{"formula": "ScGe2SbSe5", "sg": "P3m1", "xc": "rVV10", "computed band-gap energy [eV]": 0.0}
{"formula": "rhombohedral ZrBi2SrO6", "sg": "R3, rhombohedral", "case": "at p = 2 GPa", "xc": "DFT-r2SCAN", "lowest optical phonon frequency at Γ (imaginary shown as negative) [cm⁻¹]": 77.53, "average electronic part of the relative permittivity": 5.208, "n_avg (long-wavelength limit, mean over directions)": 2.282, "signed birefringence (n_ε − n_ω)": -0.085}
{"formula": "tetragonal AuMgP", "sg": "P4/nmm, tetragonal", "xc": "DFT (LDA)", "N(E) within ~0.2 eV of E_F [states/eV per atom]": 0.118}
{"formula": "tetragonal FeZr2", "sg": "I4/mcm, tetragonal", "xc": "DFT-r2SCAN", "N(E) within ~0.4 eV of E_F [states/eV per atom]": 0.965, "Γ-point frequency of the computational cell's topmost phonon branch [cm⁻¹]": 253.2}
{"formula": "WN", "sg": "Cm", "lab value": "WN (P-6m2): volume = 10.23 Å³/atom (diffraction)", "xc": "DFT-r2SCAN", "atomic volume [Å³ per atom]": 11}
{"formula": "orthorhombic WMoO6", "sg": "Cmm2, orthorhombic", "xc": "SG4", "atomic volume [Å³ per atom]": 14}
{"formula": "rhombohedral AgZn", "sg": "R-3m, rhombohedral", "lab value": "AgZn (phase not stated): resistivity = 6.2 μΩ cm (298 K)", "xc": "DFT-PBEsol", "bulk resistivity at room temperature [micro-ohm cm]": 6}
{"formula": "cubic Mo3Sb", "sg": "Pm-3n, cubic", "xc": "DFT-HSE06", "atomic volume [Å³ per atom]": 16}